When In1 S1 Te1 (space group P2₁/c, monoclinic) is calculated with r2SCAN+rVV10, harmonic, the softest optical mode frequency at the Γ point (r2SCAN, negative for an unstable mode) is -15 cm-1, the frequency of the top phonon branch at Γ at the r2SCAN level, ignoring LO-TO splitting is 322 cm-1, the lowest wavenumber of the cell-doubling phonons calculated with r2SCAN (negative if imaginary) is -21 cm-1, the most negative vibrational frequency with the r2SCAN meta-GGA (0 if all frequencies are real) is -21 cm-1 and the upper limit of the r2SCAN phonon spectrum is 326 cm-1.
When laurionite (Pb(OH)Cl) is calculated with r2SCAN, the formation energy is -1.29 eV atom⁻¹. Experiment gives Pb(OH)Cl (Pnma) a formation enthalpy of -110.1 kcal/mol, or -1.194 eV/atom (laurionite).
We ran G₀W₀@r2SCAN (with r2SCAN's spin-orbit coupling added) on γ-Sn₃N₄ and found that its theoretical G0W0+SOC direct band gap is 1.58 eV and its theoretical G₀W₀+SOC gap difference Eg(direct) − Eg(fundamental) is 0.00 eV.
When Al2SiO5 (space group I41/amd) is calculated with r2SCAN, the D_calc is 3.39 g/cc, the energy above the convex hull of competing phases is 16 meV per atom and the crystal binding energy relative to isolated atoms is 6.44 eV atom⁻¹. Measurements on Al2SiO5 (andalusite, Pnnm) find a density of 3.16 g/cm³ (specific gravity of mineral).
When Ge1 Te4 Zr1 (space group Cmc2₁, orthorhombic) is calculated with r2SCAN, the electronic part of the relative permittivity at the r²SCAN level is 13.50.
When Ga2 Sc7 Te2 (space group C2/m, monoclinic) is calculated with PBEsol, the shear modulus of elasticity is 40 GPa and the E-modulus is 101 GPa.
When S1 Se2 Zn3 (space group Cc, monoclinic) is calculated with HSE06, the theoretical Eg^dir is 2.59 eV, the theoretical energy gap including spin-orbit interaction is 2.49 eV, the D_calc is 4.85 g/cc and the energy above the convex hull of competing phases is 6 meV per atom.
When B-phase VO₂ is calculated with Boltzmann equation in r2SCAN (remark: without scattering by electrons or spins), the r2SCAN Boltzmann-transport lattice thermal conductivity anisotropy (highest/lowest direction) at 300 K is 1.35, the κ_lat along the lowest-conductivity axis (T = 300 K, BTE, r²SCAN) is 7.29 W/m-K and the Tr(κL)/3 (r2SCAN, T = 300 K) is 8.26 W/m-K. Experiment gives VO2 (P21/c) a thermal conductivity of 3.5 W/(m K) (polycrystal, 99% dense, 295 K, laser flash).